First-principles data

ZrTiVMn3 (space group R3m) / DFT-r2SCAN / shear modulus: 69 GPa / Young's modulus: 158 GPa
CuMgCrTe3 (space group P21/m) / r²SCAN+rVV10 / density: 5.99 g/cm³ / energy above competing phases: 53 meV/atom / cohesive energy: 3.39 eV/atom / states at Fermi level: 0.19 per eV per atom
IrTaNbO7 (space group P21/c) / r²SCAN+rVV10 / energy of formation: -2.40 eV per atom
CZGS (space group P-42m) / AFQMC on cohesion (against r²SCAN) / correction by AFQMC to the cohesive energy: 0.00 eV per atom
Na4WSe4S (space group P-1) / DFT-r2SCAN / calculated band gap: 1.10 eV
hexagonal Pd2Ge / DFT-PBEsol / density: 10.75 g/cm³ / energy above competing phases: -67 meV/atom / states at Fermi level: 0.22 per eV per atom [experimental value: density = 10.69 g/cm³ (Fe2P type, X-ray density)]
AlSbSiO6 (space group Pna21) / r²SCAN+rVV10 / density: 4.87 g/cm³ / energy above competing phases: 182 meV/atom / cohesive energy: 5.59 eV/atom
B2 cobalt aluminide (space group Pm-3m), double counting: fixed, bands: r2scan, kelvin: 600 / r²SCAN+DMFT at 600 K with a fixed double counting, paramagnetic / paramagnet's gap by DMFT: 0.0 eV / mass enhancement by DMFT: 1.40 / electronic heat capacity coefficient γ by DMFT, per formula unit: 1.8 mJ/(mol K²) / paramagnet's largest lasting local moment along one axis by DMFT: 0.10 μB / largest instantaneous local moment along one axis by DMFT: 1.28 μB [experimental value: CoAl (Pm-3m): band gap = 0 eV (metallic, no gap)]
Co2Sn13 (space group P-1) / DFT-r2SCAN / volume: 25.9 Å³ per atom
Ga2O2(SeO3) (space group P-1) / r²SCAN+rVV10 / energy of formation: -1.59 eV per atom
diboron trisulfide (space group P1), (100) surface / DFT-r2SCAN / surface energy: 0.05 J/m²
MnFeSc2O6 (space group P21/m) / r²SCAN+U / bulk modulus: 186 GPa
cobalt fluoride (space group P42/mnm) / r²SCAN+U / bulk modulus: 115 GPa [experimental value: bulk modulus = 108.7 GPa]
PtGaAl (space group R-3m), (0001) surface / DFT-r2SCAN / surface energy: 0.94 J/m²
Sm4EuNi3C (space group Pmmn) / DFT-r2SCAN (remark: 4f moments left out; the magnetic order is undecided) / net moment: 0.90 μB per atom
Ru3As2 (space group P-4m2) / r²SCAN+rVV10 / density: 9.76 g/cm³ / energy above competing phases: 330 meV/atom / cohesive energy: 5.19 eV/atom / states at Fermi level: 0.82 per eV per atom
PbMg2O4 (space group Imma) / DFT-r2SCAN / density: 6.34 g/cm³ / energy above competing phases: 25 meV/atom / cohesive energy: 4.62 eV/atom
β-HfB2O5 / PBE0 / volume: 8.5 Å³ per atom
YWO4 (space group Cmmm) / r²SCAN+U / net moment: 0.00 μB per atom
Sr2InO3I (space group P4/nmm) / DFT-HSE06 / calculated band gap: 3.47 eV
Cu2VO5 (space group Pnma) / DFT-r2SCAN / calculated least direct gap: 0.18 eV
LiBaBi (space group P63/mmc) / r²SCAN+rVV10 / energy of formation: -1.03 eV per atom
CaGa5Si3 (space group C2/m) / DFT-r2SCAN / density: 4.21 g/cm³ / energy above competing phases: 144 meV/atom / cohesive energy: 3.46 eV/atom / states at Fermi level: 0.14 per eV per atom
Fe4NiRh (space group P4/mmm) / DFT-r2SCAN / net moment: 2.27 μB per atom